Simulation summary

compound & space group & theory & volume [Å³/atom] & measured \\
\hline
Sc$_{2}$Be$_{3}$C$_{3}$ & P6$_{3}$/mcm & r2SCAN meta-GGA & 10.5 & - \\
Rb3Al11O18 & Cm & r2SCAN+rVV10 & 11.8 & - \\
Ta$_{8}$Ni$_{3}$Al$_{13}$ & R-3m & r2SCAN meta-GGA & 14.8 & - \\
Hf$_{3}$Os$_{2}$Pb$_{2}$ & I4/mmm & r2SCAN meta-GGA & 21.4 & - \\
BaPt$_{8}$HgSi$_{8}$ & P1 & r2SCAN meta-GGA & 18.1 & - \\
K$_{3}$Na$_{2}$In$_{4}$I$_{9}$ & I4/mmm & r2SCAN+rVV10 & 40.0 & - \\
Sc$_{3}$BiN & Cmcm & r2SCAN meta-GGA & 19.6 & - \\
Ta$_{2}$Nb$_{4}$SbS$_{7}$ & Pm & r2SCAN meta-GGA & 20.8 & - \\
Ac2SbAs & P63/mmc & r2SCAN+rVV10 & 36.3 & - \\
Li8Al8TiO18 & C2/m & r2SCAN meta-GGA & 8.4 & - \\
Sc$_{2}$V$_{2}$O$_{7}$ & Fd-3m & r2SCAN+U & 10.3 & - \\
CuAl$_{2}$SCl$_{5}$ & Pmna & r2SCAN meta-GGA & 27.6 & - \\
Cs$_{15}$NaCa$_{16}$I$_{16}$Br$_{32}$ & Fmm2 & r2SCAN0 & 39.3 & - \\
BaSc$_{4}$Os$_{2}$SnGe & P4/nmm & r2SCAN meta-GGA & 22.4 & - \\
Zr$_{4}$Ti$_{2}$TaMoSe$_{16}$ & C2/m & r2SCAN+rVV10 & 24.0 & - \\
Y3Zr2Sn2Sb & Cmcm & r2SCAN meta-GGA & 25.6 & - \\
CsAlSb4Si2Se12 & P-42c & r2SCAN+rVV10 & 29.3 & - \\
BaAgSb & P6$_{3}$/mmc & HSEsol & 30.6 & volume = 30.99 Å³/atom (diffraction) \\
CsNi25Sn5Te10 & P4/m & r2SCAN+rVV10 & 20.5 & - \\
LiTlMg$_{2}$Zn$_{4}$S$_{8}$ & P-4 & r2SCAN+rVV10 & 21.0 & - \\
Ti$_{3}$Pt$_{2}$B$_{4}$ & P-3m1 & r2SCAN meta-GGA & 11.0 & - \\
Ba$_{2}$ZrSe$_{2}$S$_{2}$ & I4/mmm & r2SCAN meta-GGA & 29.3 & - \\
KNb$_{6}$Ga$_{2}$Sn$_{2}$Sb$_{4}$ & P6/mmm & r2SCAN+rVV10 & 25.6 & - \\
Na$_{2}$PdSe$_{2}$ & Cmc2$_{1}$ & r2SCAN+rVV10 & 22.0 & - \\